Computed values

According to LDA, Zr$_{2}$SiGeO$_{8}$ (space group I-4m2) (remark: doubtful: it includes the strain energy of another functional's geometry) has an energy of formation of -3.23 eV per atom.
At the WC level, Au$_{5}$Ge (space group R32) shows a density of states within about 0.2 eV of the Fermi level of 0.285 states/eV per atom.
According to GFN1-xTB (tight binding), columbium (Nb) (space group Fd-3m) has an energy relative to the bcc structure of 229.9 meV/atom.
According to HISS, Fe$_{7}$Pb (space group I4/mmm) has a net moment of 2.61 μB per atom.
At the BEEF-vdW level, TaV$_{5}$Rh$_{2}$ (space group P-4m2) (-2% biaxial strain in the (001) plane) shows a volume of 14.0 Å³ per atom.
According to r2SCAN+SOC, MgLa$_{2}$Zn$_{3}$Al$_{4}$ (space group P-4m2) has a volume of 20.8 Å³ per atom.
At the rVV10 level, BaRuAs (space group P4/nmm) shows a density of states within about 0.2 eV of the Fermi level of 0.757 states/eV per atom, a shear modulus (Hill average) of 19.65 GPa, a Young's modulus (Hill average) of 48.82 GPa, an elastic constant C11 of 93.40 GPa, an elastic constant C12 of 24.50 GPa and an elastic constant C13 of 16.46 GPa.
At the PBEsol level, NaH (space group P63mc) (on the lattice of AgH) (remark: without LO-TO splitting) shows a top optical phonon of 1219 cm⁻¹. As measured, unstrained NaH (Fm-3m) has a highest zone-centre phonon of 500.3 cm⁻¹ (powder, zone-centre TO phonon).
At the PBEsol level, Co$_{5}$Pt$_{2}$Pd (space group R3m) (no spin) shows a density of states within about 0.4 eV of the Fermi level of 2.262 states/eV per atom.
According to HSEsol, hexagonal tricobalt nitride (-1.6% biaxial strain in the (10-10) plane) has a net moment of 1.00 μB per atom.
According to PBEsol, TlCu$_{3}$Se$_{2}$ (space group C2/m) has a volume of 18.8 Å³ per atom.
At the HSE06 level, BeFe$_{2}$Si (space group P4/mmm) (remark: doubtful: it relaxed to a cell whose proportions differ from the given one's by over 8%) shows a net moment of 1.27 μB per atom.
According to LDA, CoCuIn (space group I4mm) (at 8 GPa) has a density of states within about 0.2 eV of the Fermi level of 0.656 states/eV per atom and a mean Fermi velocity of 3.012 10⁵ m/s.
According to r²SCAN, RhIn$_{3}$ (space group P4$_{2}$/mnm) (+2.25% biaxial strain in the (110) plane, other dimensions held) has a density of states within about 0.4 eV of the Fermi level of 0.365 states/eV per atom, an energy relative to the unstrained cell of 12.88 meV/atom and a mean in-plane stress, positive in tension of 3.950 GPa.
According to HSE06, Sr$_{4}$Ru$_{2}$CoNiSi$_{4}$ (space group C2) has a density of states within about 0.4 eV of the Fermi level of 0.516 states/eV per atom.
At the PET-OMat-S (machine-learned potential) level, In$_{2}$PAs (space group P-3m1) (remark: without LO-TO splitting) shows a top optical phonon of 213 cm⁻¹.